Computed values

## ZnY₂O₄ (Fd-3m, #227)
LDA results
orientationally averaged electronic relative permittivity εr,∞: 4.261
n∞ (orientational average): 2.064
optical anisotropy Δn (ne − no): 0.000

## TaFeRh₂ (P4/mmm, #123)
PBEsol+SOC results
magnetization M: 0.42 μ_B/atom

## AsNS₂F₆ (C2/m, #12), at 1.5 GPa
optB88-vdW results
remark: without LO-TO splitting
ω_max(Γ): 1480 1/cm

## Al₄SiGe₃P₄ (Cm, #8), (001) plane strained biaxially by +1%
HSE06 results
theoretical direct band gap: 1.266 eV

## CuNbO₃ (C2/m, #12), (001) plane strained biaxially by +2%
r2SCAN+rVV10+SOC results
strain-induced change in total energy: 3.540 meV/atom
average in-plane stress (σxx + σyy)/2 (tensile > 0): 2.033 GPa

## MnNiSe₂ (P-4m2, #115)
r2SCAN+rVV10 results
remark: doubtful: it relaxed to a cell whose proportions differ from the given one's by over 8%
magnetization M: 0.75 μ_B/atom

## MgGeO₃ (P2₁/m, #11), +3.6% (001) biaxial strain, out-of-plane dimension fixed
HISS results
theoretical direct band gap: 6.131 eV
experimental value: unstrained MgGeO3 (Pbca): optical gap = 5.68 eV (polycrystal, 295 K, diffuse reflectance)

## ZrO₂ (P4₂/nmc, #137), [100]–[001] shear strain: +1.5%
vdW-DF2 results
strain-induced change in total energy: 0.076 meV/atom
σ_shear: 0.122 GPa

## InSbS₃ (Cmc2₁, #36), uniaxial strain ∥ [010]: +1.2%
rVV10 results
remark: without LO-TO splitting
ω_max(Γ): 294 1/cm

## Na2AuCoO4 (Pm)
PBEsol+U results
magnetization M: 0.00 μ_B/atom

## CaPtGaAl₂ (I4mm, #107)
HSE06 results
electronic DOS in a window of about ±0.2 eV centered on the Fermi energy: 0.344 states/eV per atom

## Ge5Si2C (P3m1), -0.75% uniaxial strain along [11-20]
HISS results
electronic DOS in a window of about ±0.2 eV centered on the Fermi energy: 0.027 states/eV per atom
strain-induced change in total energy: 0.562 meV/atom
uniaxial stress (+ tensile, − compressive): -1.274 GPa